Calculated properties

Cs4BeP2 in R-3m by r2SCAN+rVV10, Reuss's bound at 300 K -> Reuss-averaged bulk modulus BR at 300 K (r2SCAN+vdW) 15 GPa
RbI3Cl2 in P21/m by r2SCAN+rVV10 -> atomic volume 37.6 Å³ per atom
Ag2SeO3 in P31m by r2SCAN+rVV10 -> magnetic moment per atom 0.00 μB/atom
anatase-type ZrO2 by DFT-r2SCAN -> D_calc 4.75 g cm⁻³, cohesive energy 7.48 eV/atom [experiment: ZrO2 (monoclinic, P21/c): cohesive energy = 7.63 eV per atom (atomization enthalpy at 298 K, thermochemical cycle); ZrO2 (phase not stated): density = 6.1 g/cm³ (ceramic, hot isostatically pressed)]
K2HfCl6 in I4/m by r2SCAN+rVV10 -> ΔEf -2.32 eV/atom [experiment: K2HfCl6 (Fm-3m): formation enthalpy = -1957 kJ/mol (298 K)]
NaGe3P3 in Pmc21 by DFT-r2SCAN -> ΔEf -0.22 eV/atom
NiFeOF3 in Amm2 by r2SCAN+U -> D_calc 4.66 g cm⁻³
PbInCl3 in R3c by r2SCAN+rVV10 -> atomic volume 28.9 Å³ per atom
PbSnO3 in R3c by DD-r2SCANH with spin-orbit coupling -> theoretical bandgap 3.42 eV [experiment: PbSnO3 (Fd-3m): band gap = 2.8 eV (powder, UV-vis diffuse reflectance)]
Na4ZnP2 in R-3m by r2SCAN+rVV10 -> D_calc 2.12 g cm⁻³, E_compound − E_competing phases 19 meV/atom, cohesive energy 2.39 eV/atom
InNbO3 in I41md by DFT-r2SCAN -> atomic volume 15.0 Å³ per atom
YbPdAl in Cmcm by DFT-r2SCAN -> magnetic moment per atom 0.00 μB/atom
Na3LuF6 in Cm by DFT-HSE06 -> theoretical bandgap 8.55 eV
KPt5(CN)11 in C2 by DFT-r2SCAN -> D_calc 4.18 g cm⁻³, E_compound − E_competing phases 178 meV/atom, cohesive energy 5.80 eV/atom
PaOs3 in Pm-3m by DFT-PBEsol -> D_calc 20.36 g cm⁻³, DOS(EF) 1.02 per eV per atom
CaLa3ON3 in R3m by GW (G₀W₀@r2SCAN) -> theoretical bandgap 1.86 eV
Hg24Pb17Se11 in Cm by DFT-r2SCAN -> atomic volume 28.6 Å³ per atom
BiScO4 in Cmmm by Slack's formula on r2SCAN's elastic constants -> lattice thermal conductivity at 300 K from the Slack model 13.4 W/m-K
Cs2Sn2O3 in Pmmn by DFT-r2SCAN -> magnetic moment per atom 0.00 μB/atom
NiSi4 in R-3m by DFT-r2SCAN -> ΔEf -0.16 eV/atom
CaZn in Pm-3m by DFT-PBE -> atomic volume 25.0 Å³ per atom
Cu5Te2Br in Pnma by DFT-r2SCAN -> D_calc 7.01 g cm⁻³, E_compound − E_competing phases 57 meV/atom, cohesive energy 3.26 eV/atom
LiGa2Ge2 in P3m1 by r2SCAN+rVV10 -> atomic volume 19.3 Å³ per atom
Li2ZnIn in F-43m by r2SCAN+rVV10 -> magnetic moment per atom 0.00 μB/atom
NaLiSO4 in P63 by DFT-r2SCAN -> magnetic moment per atom 0.00 μB/atom
Ba2PCl in R-3m by r2SCAN+rVV10 -> effective hole mass mh* along the direction of largest mass 11.15 m_0, energy separation to the next band at the valence band maximum 0.09 eV, smallest vertical gap to the next band up among states near the conduction band edge 2.29 eV, minimum splitting between the top two valence bands near the VBM 0.00 eV, limited conduction-band density-of-states mass 1.14 m_0
Ac3In in Pm-3m by DFT-PBEsol -> D_calc 9.17 g cm⁻³, DOS(EF) 1.39 per eV per atom
AgCrGeS4 in Imma by r2SCANh -> r²SCANh bandgap Eg 0.93 eV, difference between the direct and fundamental band gaps (r2SCANh) 0.01 eV
LaCdIn in P-62m by DFT-r2SCAN -> ΔEf -0.57 eV/atom
Er2OS2 in P21/c by DFT-HSE06 (remark: 4f levels left out) -> theoretical bandgap 3.63 eV
Zr2Ge2SbTe in P4mm by DFT-PBEsol -> logarithmic average phonon frequency ω_log 14.5 meV, λep⟨(ħω)²⟩ 99 meV²
LiCd3 in I4/mmm, wavelength: 300, thickness: 10 by DFT-PBEsol -> lowest of the three principal plasma energies 7.83 eV, optical reflectivity at a wavelength of 300 nm 73 %, localized surface plasmon resonance quality factor −ε1/ε2 at 300 nm 1.86, L* value 92, CIELAB a* -2, b* -2